YSc2InN4 (space group P4/mmm) was studied in PBE, where its effective mass of electrons equals 0.24 m0. Within rev-vdW-DF2, trigonal AlBN2 (space group P3m1) is found to have an effective mass of electrons of 0.56 m0. orthorhombic Ni12Sn3Sb (space group Pmm2) was studied in MACE-MPA-0 (machine-learned potential) (remark: without LO-TO splitting), where its ω_max(Γ) equals 231 cm^-1. Pb2CGe (space group P-4m2) was studied in MACE-MPA-0 (machine-learned potential) (remark: without LO-TO splitting), where its ω_max(Γ) equals 362 cm^-1. Within PBE, ZnTe (space group F-43m) (+1.2% biaxial strain in the (001) plane) is found to have a theoretical density of 5.371 g cm⁻³, a mean NN distance of 2.686 Å, a minimum first-shell coordination distance d_min of Te of 2.686 Å, a largest Te–ligand distance in the first coordination shell of 2.686 Å and a strain perpendicular to the (001) plane of -1.290 %. In the lab, unstrained ZnTe (zincblende, F-43m) shows a density of 5.64 g/cm³. hexagonal AgNi3In2 (space group P-6m2) was studied in MACE-MPA-0 (machine-learned potential) (remark: without LO-TO splitting), where its ω_max(Γ) equals 227 cm^-1. Fe3Sn (space group Fm-3m) was studied in LAK (remark: doubtful: it includes the strain energy of another functional's geometry), where its ΔE_f equals 0.34 eV/atom. monoclinic CdMg3O4 (space group Cm) (under +3.6% shear between [010] and [001]) was studied in PBE0@PBE, where its calculated lowest direct bandgap equals 3.953 eV. HfTiZr2O8 (space group P-42m) (-3% uniaxial strain along [001], other dimensions held) was studied in PET-OMAD-S (machine-learned potential), where its ΔE vs. the undeformed cell equals 12.28 meV/atom and its uniaxial stress σ (positive in tension) equals -12.86 GPa. Within MACE-MPA-0 (machine-learned potential), Si2CGe (space group Pmn21) (+2.4% shear strain between [001] and [010]) (remark: doubtful: it relaxed to a cell whose proportions differ from the given one's by over 8%) is found to have a ΔE vs. the undeformed cell of 1.680 meV/atom and a shear stress σ_s of 1.528 GPa. galena (lead(II) sulfide) (space group Fm-3m) (initial structure: rock salt) was studied in PBE, where its V/N equals 26.9 Å³ per atom. In experiments on it, the volume is 25.86 Å³/atom (120 K, diffraction). Fe2Pt3Pd3 (space group P4mm) was studied in EAM (force field), where its V/N equals 13.9 Å³ per atom. Within r2SCAN+D3(BJ), orthorhombic Zn2Cd4SeTe5 (space group Pmm2) (+1.6% equibiaxial strain in (010)) is found to have a calculated lowest direct bandgap of 0.960 eV. Within PBE+D3, cubic LaBi3 (space group Pm-3m) is found to have a bulk modulus K of 54 GPa. FeB-type LaCu was studied in r2SCAN, where its theoretical density equals 6.831 g cm⁻³, its mean NN distance equals 2.777 Å, its lattice constant a equals 7.607 Å, its unit-cell parameter b equals 4.631 Å, its lattice parameter c equals 5.588 Å and its ⟨d_NN⟩ (Cu site, 2-fold coordination) equals 2.619 Å. Within r2SCAN+D3(BJ), trigonal Cd4Zn4S7Se (space group P3m1) is found to have a ΔE_f of -0.88 eV/atom.